DFT results

[SevenNet-l3i5 (machine-learned potential)] Ga3Al3As5Sb (space group P3m1, no. 156) (remark: without LO-TO splitting): highest phonon wavenumber at q = 0 (without LO–TO splitting) = 354 cm^-1
[SevenNet-l3i5 (machine-learned potential)] CaRuO2Se (space group P4/mmm, no. 123) (remark: without LO-TO splitting): highest phonon wavenumber at q = 0 (without LO–TO splitting) = 522 cm^-1
[DFT-PBEsol] ordered MoS0.5Se1.5, two-dimensional structure (remark: without LO-TO splitting): highest phonon wavenumber at q = 0 (without LO–TO splitting) = 414 cm^-1
[DFT-PBEsol] InCu3O2 (space group R-3m, no. 166), +3.6% biaxial strain parallel to (0001), zero out-of-plane strain (remark: without LO-TO splitting): highest phonon wavenumber at q = 0 (without LO–TO splitting) = 614 cm^-1
[PET-OMat-S (machine-learned potential)] YGaAlN3 (space group Imm2, no. 44) (remark: without LO-TO splitting): highest phonon wavenumber at q = 0 (without LO–TO splitting) = 608 cm^-1
[PET-MAD-S 1.6 (machine-learned potential)] TiN (titanium nitride), in the HfN lattice (remark: without LO-TO splitting): highest phonon wavenumber at q = 0 (without LO–TO splitting) = 330 cm^-1
[EAM (force field)] NiCu2Al2 (space group R3m, no. 160) (remark: doubtful: it relaxed to a cell whose proportions differ from the given one's by over 8%; without LO-TO splitting): highest phonon wavenumber at q = 0 (without LO–TO splitting) = 277 cm^-1
[SevenNet-0 (machine-learned potential)] ordered PdSi0.5Ge0.5 (space group Pmc2_1, no. 26) (remark: without LO-TO splitting): highest phonon wavenumber at q = 0 (without LO–TO splitting) = 304 cm^-1
[PET-OMAD-S (machine-learned potential)] ordered InP0.25As0.75 (space group Pm, no. 6) (remark: without LO-TO splitting): highest phonon wavenumber at q = 0 (without LO–TO splitting) = 298 cm^-1
[SCAN] ordered Ge0.25Si0.75 (space group R3m, no. 160), under 1.5 GPa (remark: without LO-TO splitting): highest phonon wavenumber at q = 0 (without LO–TO splitting) = 512 cm^-1; vs expt.: Ge0.25Si0.75 (diamond-type random alloy, Fd-3m): highest zone-centre phonon 502 cm⁻¹ (film, 300 K, Raman scattering)
[DFT-PBE] KBr (potassium bromide) (space group Fm-3m, no. 225), in the RbBr lattice (remark: without LO-TO splitting): highest phonon wavenumber at q = 0 (without LO–TO splitting) = 68 cm^-1; vs expt.: KBr (Fm-3m): highest zone-centre phonon 115 cm⁻¹ (film, far-infrared transmission)
[GFN1-xTB (tight binding)] InGa3O6 (space group R3), +1.2% uniaxial strain along [0001] (remark: without LO-TO splitting): highest phonon wavenumber at q = 0 (without LO–TO splitting) = 522 cm^-1
[Tersoff (force field)] Ge2Si (space group C2/m, no. 12), (001) in-plane biaxial strain of +0.5% (remark: without LO-TO splitting): highest phonon wavenumber at q = 0 (without LO–TO splitting) = 492 cm^-1
[DFT (LDA)] GeSSe (space group I2_12_12_1, no. 24) (remark: doubtful: it relaxed to a cell whose proportions differ from the given one's by over 8%; without LO-TO splitting): highest phonon wavenumber at q = 0 (without LO–TO splitting) = 384 cm^-1
[PBE+D3(BJ)] GaSbSeTe2 (space group R3m, no. 160) (remark: without LO-TO splitting): highest phonon wavenumber at q = 0 (without LO–TO splitting) = 185 cm^-1
[DFT-r2SCAN] CuPt-ordered In0.5Ga0.5P (remark: without LO-TO splitting): highest phonon wavenumber at q = 0 (without LO–TO splitting) = 358 cm^-1; vs expt.: In0.5Ga0.5P (alloy, F-43m): highest zone-centre phonon 372 cm⁻¹ (infrared transmission)
[DFT-PBE] TlAlPAs (space group Pmn2_1, no. 31) (remark: without LO-TO splitting): highest phonon wavenumber at q = 0 (without LO–TO splitting) = 391 cm^-1
[MACE-MPA-0 (machine-learned potential)] Zn3HgSeSTe2 (space group P3m1) (remark: without LO-TO splitting): highest phonon wavenumber at q = 0 (without LO–TO splitting) = 262 cm^-1
[EAM (force field)] B2 MgAu (space group Pm-3m, no. 221), (111) in-plane biaxial strain of -1.5% (remark: without LO-TO splitting): highest phonon wavenumber at q = 0 (without LO–TO splitting) = 276 cm^-1
[DFT-PBE] AlB2-type scandium diboride (remark: without LO-TO splitting): highest phonon wavenumber at q = 0 (without LO–TO splitting) = 769 cm^-1
[DFT-PBEsol] AuInSe2 (space group P-4m2, no. 115) (remark: without LO-TO splitting): highest phonon wavenumber at q = 0 (without LO–TO splitting) = 191 cm^-1
[SevenNet-l3i5 (machine-learned potential)] ordered MgZr0.5Ti0.5O3 (space group I4mm, no. 107) (remark: without LO-TO splitting): highest phonon wavenumber at q = 0 (without LO–TO splitting) = 814 cm^-1
[SevenNet-l3i5 (machine-learned potential)] Pd3Bi2Te2 (space group R-3m, no. 166) (remark: without LO-TO splitting): highest phonon wavenumber at q = 0 (without LO–TO splitting) = 219 cm^-1
[MACE-MPA-0 (machine-learned potential)] ordered K0.5Li0.5TaO3 (space group R32, no. 155) (remark: without LO-TO splitting): highest phonon wavenumber at q = 0 (without LO–TO splitting) = 907 cm^-1